First-principles data

Ca2RhZn3 in R-3m by r2SCAN+rVV10 -> volume per atom 18 Å³ per atom
ordered Mg$_{0.5}$Zn$_{0.5}$O in P3m1 by DFT-HSE06 -> volume per atom 12 Å³ per atom
Ca$_{4}$CoO$_{6}$ in R-3c by DFT-r2SCAN -> volume per atom 12 Å³ per atom
Li2O in Fm-3m, no spin by DFT-r2SCAN -> volume per atom 8 Å³ per atom; vs lab value: Li2O (Fm-3m): volume 8.18 Å³/atom (diffraction)